Computed values

We ran LDA on rock-salt InN in Fm-3m, no. 225 and found that its mean atomic volume is 12.4 Å³/atom. As measured, InN (P63mc) has a volume of 15.39 Å³/atom (diffraction).
When CeFeNiSi in Cmcm, no. 63 is calculated with PET-OMat-S (machine-learned potential), the Voigt–Reuss–Hill shear modulus is 34.25 GPa and the E_VRH is 93.79 GPa.
When the (11-20) surface of ordered CdSe₀.₅Te₀.₅ in P3m1, no. 156 (9.1 Å slab) is calculated with PBE+D3(BJ), the CBM depth below vacuum is 4.10 eV.
We ran PET-OMat-S+D3(BJ) (machine-learned potential) on an isolated sheet of ordered Hf₀.₆Zr₀.₄S₁.₈Se₀.₂ in Cm, no. 8 (1-layer slab) and found that its formation enthalpy is -1.56 eV per atom.
We ran MACE-MPA-0 (machine-learned potential) on ordered BiSbSe₀.₅S₀.₅Te₂ in Cm, no. 8 and found that its transverse sound velocity v_t of the polycrystalline aggregate is 1.259 km/s and its elastic Debye temperature θ_D is 128.7 K.
When an isolated sheet of AlScO₃ in P3m1, no. 156 (thickness of 2 layers) is calculated with PBE+D3(BJ), the cleavage energy E_cl is 1.45 J/m2.
We ran PBEsol on the (11-20) surface of Ge5C in P3m1 (3.8 Å film) and found that its surface energy per unit area is 0.58 J/m2.
We ran MACE-MPA-0 (machine-learned potential) on C substituting for N (next to 4 Nb and 2 Ta) in TaNbN2 in Imm2 (1 in 16) and found that its substitutional energy is 2.06 eV.
We ran r2SCAN on an isolated sheet of ordered WSe₀.₂₅S₁.₇₅ (remark: doubtful) and found that its CBM depth below vacuum is 4.07 eV.
When A15 Nb3Al in Pm-3n is calculated with r2SCAN, the density of states within about 0.4 eV of the Fermi energy is 1.229 states/eV per atom.
When the (11-20) surface of Cd₄As₂S in P3m1, no. 156 (4.4 Å slab) is calculated with r2SCAN, the ionization potential (IP) is 5.45 eV.
We ran LDA on the (100) surface of CaCu2Si2 in I4/mmm (6.1 Å film) and found that its work function Φ is 4.34 eV.